Computed values

Ba2MnZn2P2O2 (space group I4/mmm) | GGA-PBEsol | volume 18 Å³/atom
trigonal BeZn₃S₃Te (space group P3m1) | BEEF-vdW | volume 21 Å³/atom
Mg2HfZrAu4 (space group P4/mmm) | GGA-PBEsol | volume 18 Å³/atom
BaRuAs (space group P4/nmm), -1% biaxial strain in the (001) plane | GGA-PBEsol | volume 27 Å³/atom
LuNi2Si2 (space group I4/mmm), -1% uniaxial strain along [100] | PET-OMat-S (machine-learned potential) | volume 14 Å³/atom
chalcopyrite-type CuPN₂ | r²SCAN | volume 10 Å³/atom
monoclinic LuAlTa₂O₈ (space group P2/m) | HSE | volume 12 Å³/atom
rhombohedral LaAuO₂ (space group R3̄m), +0.5% biaxial strain in the (0001) plane | GGA-PBEsol | volume 19 Å³/atom
orthorhombic ordered Sc₀.₂₅Al₀.₇₅N (space group Amm2) | GGA-PBEsol | volume 12 Å³/atom
tetragonal GeP (space group I4mm) | PET-OMAD-S (machine-learned potential) | volume 18 Å³/atom; vs experiment: GeP (C2/m): volume = 20.75 Å³/atom (90 K, diffraction)
TaNbMo4 (space group P-3m1) | r²SCAN | volume 16 Å³/atom
Rb2KTlI4 (space group P2/m) | MACE-MPA-0 (machine-learned potential) | volume 49 Å³/atom
cubic IrPtGe (space group F4̄3m) | HSE | volume 16 Å³/atom
cubic BaCaY₄O₈ (space group F4̄3m) | r²SCAN | volume 17 Å³/atom
layered hexagonal MgMoN₂ | PET-OMAD-S (machine-learned potential) | volume 10 Å³/atom; vs experiment: volume = 9.68 Å³/atom (298 K, diffraction)
corundum-type vanadium sesquioxide (space group R3̄c), +1.6% uniaxial strain along [0001] | r²SCAN | volume 10 Å³/atom; vs experiment: unstrained V2O3 (R-3c): volume = 9.91 Å³/atom (diffraction)
tetragonal LaZnGa₂Al₄ (space group P4/mmm) | r²SCAN | volume 19 Å³/atom
tetragonal MgNb₂Rh₃ (space group P4/mmm) | r²SCAN+rVV10 | volume 15 Å³/atom
monoclinic CaY₃Pt₄Cd₂ (space group C2) | r²SCAN | volume 22 Å³/atom
ZnCuTeF (space group P4/nmm) | HISS+SOC | volume 16 Å³/atom
tetragonal CsCo₂P₂ (space group I4/mmm), -0.8% uniaxial strain along [001] | GAM | volume 20 Å³/atom
rhombohedral rubidium hexachlorozirconate (Rb₂ZrCl₆) (space group R3̄) | BLYP | volume 34 Å³/atom; vs experiment: Rb2ZrCl6 (Fm-3m): volume = 29.29 Å³/atom (diffraction)
tetragonal Rb₂TaSCl₅ (space group I4mm) | OFR2 | volume 27 Å³/atom
tetragonal MgMnGe (space group P4/nmm) | SevenNet-0 (machine-learned potential) | volume 16 Å³/atom; vs experiment: volume = 17.21 Å³/atom (diffraction)